Calculated properties

Compound	Space group	Case	Theory	Remark	Result	lab value
ordered GaTe0.5Se0.5	No. 160	two-dimensional structure, 3 ML	LDA	doubtful	electron affinity 4.1 eV	-
scheelite-type SrMoO4	I41/a	W substituting for Mo, 1 in 4	HSE06@PBE	-	theoretical largest gap near EF 5.591 eV; theoretical energy separation between the highest filled and lowest empty states 5.591 eV	-
SiC	No. 187	two-dimensional structure, 4 ML	PBE0@PBE	doubtful	electron affinity 2.8 eV	SiC (4H, P63mc): electron affinity = 3.8 eV (approximate value)
K2BiSbTe4	C2/m	(010) surface, 8.9 Å film	PBEsol	-	average nearest-neighbor distance ⟨dNN⟩ 3.017 angstrom; film thickness t from the outermost nuclear positions 7.061 angstrom; minimum distance between any two atoms 2.812 angstrom	-
HfZrSi2O8	I-4m2	Sb substituting for Si (site 1 of 2), 1 in 6	RPBE	doubtful: it includes the strain energy of another functional's geometry	substitution energy E_sub 7.7 eV	-
luzonite-type Al0.25Ga0.75As	-	Sn_Ga, 1 out of 12	PBEsol	-	substitution energy E_sub 1.3 eV	-
HFeSe2	No. 58	Mg_Fe, with 25% magnesium and +0.8% equibiaxial strain parallel to (001) in the ordered crystal's frame	r2SCAN	-	net μ_spin per cell 4.542 μB; highest spin magnetic moment among all atomic sites 2.257 μB	-
zinc-blende FeN(110) surface	No. 216	5.9 Å slab	PBEsol	doubtful	average nearest-neighbor distance ⟨dNN⟩ 1.753 angstrom; film thickness t from the outermost nuclear positions 4.524 angstrom; minimum distance between any two atoms 1.721 angstrom	-
Heusler MnNi2Sb(110) surface	-	6.3 Å slab	r2SCAN	-	electron work function 4.5 eV	-
As2Se3	C2/m	sheet, 1 layer	HSE06	-	theoretical bandgap 1.3 eV	bulk As2Se3 (amorphous): optical gap = 1.8 eV (bulk glass)
SnSiGe2	I-42d	(110) surface, 8.2 Å film, hydrogen-capped	HSE06@PBE	-	electron affinity 3.2 eV	-
InGa2AlSb4	No. 8	-	LDA	doubtful: the gap is so narrow that the bands may be inverted	electron effective mass 0.02 m0	-
Cu2O(111) surface	No. 224	7.4 Å slab	PBE	-	ionization potential (IP) 4.9 eV	ionisation energy = 5.54 eV (cuprite, simple cubic, (111) face, 300 K, photoemission with 6 eV laser light)
B20 FeSi(001) surface	-	20.0 Å slab	AM05	doubtful: it includes the strain energy of another functional's geometry	γ_surf 2.9 J/m²	-
Si10C8SnGe	P1	-	PET-OMat-S (machine-learned potential)	-	E_form 0.2 eV/atom	-
Hg2PBr(11-20) surface	No. 160	4.3 Å slab	PBE	-	average nearest-neighbor distance ⟨dNN⟩ 2.483 angstrom; film thickness t from the outermost nuclear positions 3.063 angstrom; minimum distance between any two atoms 2.435 angstrom	-
Bi2O2Te(101) surface	No. 139	3.8 Å slab	r2SCAN	doubtful: it includes the strain energy of another functional's geometry	γ_surf 0.4 J/m²	-
WGeSi	Cm	(010) surface, 9.2 Å film	r2SCAN	-	electron work function 4.4 eV	-
Co2NiSi6	No. 164	-	PBE	-	density of states within about 0.2 eV of the Fermi energy 0.234 states/eV per atom	-
TaNbCP	P-6m2	(11-20) surface, 4.0 Å film	PBEsol	doubtful: the cells may differ in a second way, such as a distortion that only some of them made, so their differences needn't come from the stated change	γ_surf 0.9 J/m²	-
CoNiAlAs	Pmc21	-	LDA	without LO-TO splitting	highest Γ-point phonon frequency 383 cm-1	-
La3In4Cl	No. 140	-	PBEsol	-	E_form -0.9 eV/atom	-
LiCaN(010) surface	No. 62	7.3 Å slab	TPSS	-	ionization potential (IP) 2.9 eV	-
CsCaH3	R-3m	neutral H vacancy, under -1% of biaxial strain in the (111) plane (on the ordered crystal's own axes), 45-atom cell	PBE	-	theoretical largest gap near EF 2.406 eV; theoretical energy separation between the highest filled and lowest empty states 0.358 eV	-
NiW	P4/mmm	(110) surface, 5.6 Å film	PBE	doubtful: it includes the strain energy of another functional's geometry	γ_surf 2.9 J/m²	-
ZrSiC2	P63mc	under +1% of biaxial strain in the (0001) plane (on the ordered crystal's own axes)	B3LYP	-	theoretical largest gap near EF 2.134 eV; theoretical energy separation between the highest filled and lowest empty states 2.134 eV	-
Zr3TiGaAl3	Pm	-	AM05	doubtful: it includes the strain energy of another functional's geometry	E_mix (ref. Ti4GaAl3 and Zr4GaAl3, both Pmmm) 17.75 meV atom⁻¹	-
TiVTe4	No. 10	two-dimensional structure, 2 ML	r2SCAN+D3(BJ)	doubtful	cleaving energy 0.5 J/m²	-
In3GaAs2Sb2	Cm	(010) surface, 11.0 Å film	PET-MAD-S 1.6 (machine-learned potential)	-	γ_surf 0.5 J/m²	-
inverse perovskite Ba3PbO	-	-	PBE	-	E_form -1.4 eV/atom	-
full-Heusler Co2CrSi	-	-	BLYP	-	net spin moment 1.0 μB/atom	-
Y3GaO6	No. 146	-	SevenNet-l3i5 (machine-learned potential)	-	incompressibility 139 GPa	-